DFT results

HSE06+D3 run on Bi5SbS4Te5 (space group P3m1, #156), -1% biaxial strain in the (0001) plane finished: mean atomic volume = 30.2 Å³ per atom
PET-OMat-S (machine-learned potential) run on Hf3ScSb2 (space group P-4m2) finished: mean atomic volume = 22.4 Å³ per atom
PET-OMAD-S (machine-learned potential) run on caesium bismuth telluride (space group C2/m, #12), +1% biaxial strain in the (100) plane finished: mean atomic volume = 36.6 Å³ per atom; vs measured: unstrained CsBi4Te6 (C2/m): volume 36.49 Å³/atom (293 K, diffraction)
TM run on V3GaC (space group Cmcm, #63), at 6 GPa finished: mean atomic volume = 11.6 Å³ per atom
MACE-MPA-0 (machine-learned potential) run on ZnSiSbAs (space group I2_12_12_1, #24) finished: mean atomic volume = 25.2 Å³ per atom
DFT-r2SCAN run on YScSe2O6F2 (space group Pm), +0.8% biaxial strain in the (010) plane finished: mean atomic volume = 15.7 Å³ per atom
MACE-MPA-0 (machine-learned potential) run on Pt2GaS3 (space group Cm) finished: mean atomic volume = 18.9 Å³ per atom
PET-MAD-S 1.6 (machine-learned potential) run on In3Ga4BSb8 (space group P3m1, #156), -1.2% uniaxial strain along [11-20] finished: mean atomic volume = 29.6 Å³ per atom
BEEF-vdW run on Sc4Au3Zn (space group P4/mmm, #123) finished: mean atomic volume = 19.8 Å³ per atom
SevenNet-0 (machine-learned potential) run on MgZnSn2As4 (space group Ama2, #40) finished: mean atomic volume = 27.6 Å³ per atom
rVV10 run on C2H4N2Se2 (space group P2_1/c, #14), at 1 GPa finished: mean atomic volume = 12.6 Å³ per atom
r2SCAN+D3(BJ) run on AuS2Br (space group C222_1, #20) finished: mean atomic volume = 26.0 Å³ per atom
EAM (force field) run on Ti2CoCuAl4 (space group R-3m) finished: mean atomic volume = 16.1 Å³ per atom
DFT-r2SCAN run on BeMnO2 (space group I-42d) (remark: not the ground state) finished: mean atomic volume = 9.6 Å³ per atom
DFT-HSE06 run on Pb3SiO (space group Pm-3m) finished: mean atomic volume = 24.2 Å³ per atom
PET-OMat-S (machine-learned potential) run on In4GaAsSb4 (space group Imm2), +0.8% biaxial strain in the (001) plane finished: mean atomic volume = 34.0 Å³ per atom
DFT-PBEsol run on Ba3FeSn2O9 (space group P-3m1, #164) finished: mean atomic volume = 13.4 Å³ per atom
PET-MAD-S 1.6+D3(BJ) (machine-learned potential) run on K2TeBr4I2 (space group C2/m, #12), -2% biaxial strain in the (010) plane finished: mean atomic volume = 35.4 Å³ per atom
vdW-DF2 run on MgCdPt4Ga2 (space group Cmmm, #65) finished: mean atomic volume = 17.6 Å³ per atom
MACE-MPA-0 (machine-learned potential) run on V3Cr4 (space group R-3, #148), at 7.5 GPa finished: mean atomic volume = 12.0 Å³ per atom
AM05 run on Ge9Sn (space group I-4) finished: mean atomic volume = 24.3 Å³ per atom
BEEF-vdW run on Mg4PdCu2 (space group R-3m, #166) finished: mean atomic volume = 18.1 Å³ per atom
DFT-PBEsol run on Co9Cu5 (space group Amm2, #38) finished: mean atomic volume = 10.7 Å³ per atom
DFT-r2SCAN run on La2CuSn6 (space group Amm2, #38), +3% biaxial strain in the (001) plane finished: mean atomic volume = 28.3 Å³ per atom